Calculated properties

AuMn in Pm-3m by DFT (LDA) (remark: not the ground state) → net spin moment 1.92 μB per atom
Hf2SnSiO8 in I-4m2, -1.5% biaxial strain in the (110) plane by PET-OMAD-S (machine-learned potential) → mean atomic volume 11.7 Å^3/atom
Co3Ni3Pt2 in Pm, +1.5% [010] uniaxial strain by DFT (PBEsol) → d_max from Co to its first coordination shell 2.648 Å, mean strain normal to the load axis -0.424 %
AgZr2 in I4/mmm by RPBE → mean atomic volume 22.1 Å^3/atom [lab value: volume 21.08 Å³/atom (diffraction)]
AlGa3In2P6 in P3m1 by DFT (PBEsol) → electron effective mass 0.17 m0
Al6PdZn in Pmmm by DFT (r2SCAN) (remark: doubtful: it includes the strain energy of another functional's geometry) → formation energy per atom -0.20 eV/atom
Ba2O9SrTi3 in P-3m1 by DFT (PBEsol) → calculated electronic band gap 1.82 eV
Au3Cd in Pm-3m by SCAN (remark: doubtful) → average electron speed at the Fermi level 11.44 10⁵ m/s
CeIr2P2 in P4/nmm by DFT (PBEsol) → volumetric mass density 12.09 g cm⁻³, ⟨d_NN⟩ 2.508 Å, a 4.113 Å, lattice parameter c 9.528 Å, mean first-shell distance at the Ir site 2.384 Å
ordered GeTe0.5Se0.5 in Pmc2_1, -3.6% [100] uniaxial strain by GLLB-SC → calculated lowest direct bandgap 1.062 eV
LiBiHf2O6 in I-42m, at 8 GPa by DFT (PBEsol) → calculated lowest direct bandgap 2.356 eV
FeLi2MnO4 in I-4m2 by PET-OMat-S (machine-learned potential) → mean atomic volume 9.3 Å^3/atom
C2Ge2HfSi3 in P3m1, pressure: 3 GPa by DFT (PBE) → DOS within ~0.2 eV of E_F 0.341 states/eV per atom
2H-CuInO2 in P63/mmc by GW (G₀W₀@PBEsol) → calculated electronic band gap 1.44 eV
FeO8RuSr4 in Cmmm by PBE+U → formation energy per atom -2.58 eV/atom
BiSb3Se6, two-dimensional crystal by PW91 → calculated lowest direct bandgap 0.959 eV